Computed values

formula & symmetry & experiment & functional & cell volume per atom [Å^3/atom] \\
\hline
NbLiO₃ & C2/m, no. 12 & NbLiO3 (R3c): volume 10.62 Å³/atom (diffraction) & MACE-MPA-0+D3(BJ) (machine-learned potential) & 12.0 \\